Simulation summary

rutile MgF2 (P42/mnm), on the r2SCAN structure by DFT-PBEsol (remark: on the structure from r²SCAN) -> electronic part of the relative permittivity (ε<sub>el</sub>) 2.04 [experimental value: electronic permittivity 1.9 (rutile)]
monoclinic osmium tetraoxide (OsO<sub>4</sub>) (C2/c) by RPBE -> a 10.709 Å, cell length b 5.429 Å, cell length c 10.139 Å, lattice parameter β 115.75 degrees
Ba3ThSe7 (Imm2), on the r2SCAN+rVV10 structure by G0W0 from PBE -> computed minimum vertical gap between the valence and conduction bands 2.17 eV
monoclinic tetraboron carbide (B<sub>4</sub>C) (Cm), on the r2SCAN structure by AFQMC (remark: in a supercell of 15 atoms, carried to the infinite crystal by the RPA) -> average volume per atom 7.2 Å³/atom
cubic lithium iodide by revPBE -> single-crystal elastic constant C33 26.4 GPa, single-crystal elastic constant C44 13.2 GPa, single-crystal elastic constant C66 13.2 GPa [experimental value: C44 14 GPa (rocksalt, 298 K, room-temperature data)]
NASICON-type RbTi<sub>2</sub>(PO<sub>4</sub>)<sub>3</sub> by optB86b-vdW -> aggregate shear modulus 57.6 GPa, orientation-averaged Young's modulus 149 GPa, ν (polycrystalline) 0.289, single-crystal elastic constant C11 163 GPa, single-crystal elastic constant C12 66.1 GPa, single-crystal elastic constant C13 102 GPa
tetragonal EuIr<sub>2</sub>Si<sub>2</sub> (I4/mmm) by HSE06+D3 -> Eu spin moment 6.82 μ_B
tetragonal lead bromide fluoride (PbBrF) (P4/nmm) by r²SCAN0 -> computed band-gap energy 4.47 eV
Ta (Im-3m) by RPBE -> aggregate shear modulus 63.1 GPa, orientation-averaged Young's modulus 170 GPa, ν (polycrystalline) 0.349, single-crystal elastic constant C11 253 GPa, single-crystal elastic constant C12 156 GPa, single-crystal elastic constant C13 156 GPa [experimental value: shear modulus 69 GPa (annealed), Young's modulus 180 GPa (300 K), Poisson's ratio 0.35 (annealed), C11 267 GPa (single crystal, 300 K), C12 157.4 GPa (single crystal, 298 K)]
tetragonal aurous iodide (AuI) (P4<sub>2</sub>/ncm) by vdW-DF2 (remark: it relaxed far from the starting structure) -> average volume per atom 40.2 Å³/atom [experimental value: volume 32.48 Å³/atom (diffraction)]
trigonal SrBi<sub>2</sub>O<sub>6</sub> (P-31m) by DFT-HSE06 -> a 5.546 Å, cell length c 5.399 Å [experimental value: a = 5.541, c = 5.34 Å (diffraction)]
triclinic CsCuS<sub>6</sub> (P-1) by r²SCAN0 -> average volume per atom 26.2 Å³/atom [experimental value: volume 25.24 Å³/atom (diffraction)]
monoclinic lanthanum orthovanadate (LaVO<sub>4</sub>) (P2<sub>1</sub>/c) by r²SCANh -> average volume per atom 13.8 Å³/atom [experimental value: volume 13.91 Å³/atom (diffraction)]
calcite-type zinc(II) carbonate by BEEF-vdW -> compression modulus 105 GPa [experimental value: bulk modulus 124 GPa]
orthorhombic gadolinium scandium oxide by RPBE -> average volume per atom 13.1 Å³/atom [experimental value: volume 12.47 Å³/atom (diffraction)]
monoclinic AgAuTe<sub>4</sub> (P2/c) by optB86b-vdW -> aggregate shear modulus 21.6 GPa, orientation-averaged Young's modulus 54.5 GPa, ν (polycrystalline) 0.259, single-crystal elastic constant C11 63.2 GPa, single-crystal elastic constant C12 30.6 GPa, single-crystal elastic constant C13 22.9 GPa
PbHfO3 (Pbam) by DFT (LDA) -> aggregate shear modulus 78.3 GPa, orientation-averaged Young's modulus 200 GPa, ν (polycrystalline) 0.274, single-crystal elastic constant C11 216 GPa, single-crystal elastic constant C12 107 GPa, single-crystal elastic constant C13 70.8 GPa
pyrochlore KOs<sub>2</sub>O<sub>6</sub> by PBE0 -> a 10.074 Å [experimental value: a = 10.101 Å (cubic beta-pyrochlore, X-ray diffraction)]
orthorhombic SmBiW<sub>2</sub>O<sub>9</sub> (Pnma) by r²SCAN, corrected for spin-orbit coupling -> heat of formation -2.46 eV per atom
8H hexagonal perovskite LiBa<sub>4</sub>Ta<sub>3</sub>O<sub>12</sub> by revPBE -> static k value 62.5 [experimental value: LiBa4Ta3O12 (8H): static permittivity 28 (polycrystal, 298 K)]
zinc aluminate spinel by DFT-r2SCAN -> average volume per atom 9.4 Å³/atom [experimental value: volume 9.44 Å³/atom (diffraction)]
CaFe2O4-type strontium indium oxide, on the r2SCAN structure by G0W0 from PBE -> computed minimum vertical gap between the valence and conduction bands 3.59 eV [experimental value: band gap 3.8 eV (orthorhombic, powder, UV-vis diffuse reflectance)]
orthorhombic HgCdSBr (Cmmm) by vdW-DF3-opt2 -> average volume per atom 27.1 Å³/atom
spinel zinc gallium oxide by optB86b-vdW -> single-crystal elastic constant C33 244 GPa, single-crystal elastic constant C44 109 GPa, single-crystal elastic constant C66 109 GPa
triclinic ruthenium tetraphosphide by BEEF-vdW -> computed band-gap energy 1.12 eV [experimental value: band gap 0.64 eV (h, triclinic, powder, 400 to 550 K, thermal gap, twice the resistivity activation energy, resistivity vs temperature)]
orthorhombic Ba<sub>2</sub>SmInTe<sub>5</sub> (Cmc2<sub>1</sub>) by MS2 -> a 4.574 Å, cell length b 20.416 Å, cell length c 14.114 Å [experimental value: a = 4.535, b = 20.151, c = 14.086 Å (153 K, diffraction, on the paper's own axes)]
α-vanadium hemicarbide by DFT-PBEsol -> a 4.506 Å, cell length b 5.674 Å, cell length c 4.981 Å [experimental value: a = 4.567, b = 5.744, c = 5.026 Å (diffraction, on the paper's own axes)]
orthorhombic stannous sulfide (Pnma) by OFR2 -> longitudinal sound velocity 3.44 km s⁻¹, transverse sound velocity v<sub>t</sub> 2.02 km s⁻¹, Debye temperature 227 K [experimental value: longitudinal speed of sound 3715 m/s (ultrasonic pulse echo), transverse speed of sound 1701 m/s (ultrasonic pulse echo), Debye temperature 270 K (orthorhombic, 80 K)]
cubic barium zirconium oxide by DFT-PBEsol -> electronic part of the relative permittivity (ε<sub>el</sub>) 4.93 [experimental value: electronic permittivity 4]
orthorhombic bismuth selenide iodide (BiSeI) (Pnma) by revTPSS -> heat of formation -0.46 eV per atom [experimental value: formation enthalpy -103 kJ/mol (at 298 K, by electromotive force measurements)]
triclinic Ba<sub>2</sub>B<sub>10</sub>O<sub>17</sub> (P-1) by DFT-PBEsol (remark: it relaxed far from the starting structure) -> computed band-gap energy 5.76 eV
triclinic AgBiP<sub>2</sub>S<sub>6</sub> (P-1) by optB88-vdW -> average volume per atom 22.4 Å³/atom [experimental value: volume 21.67 Å³/atom (293 K, diffraction)]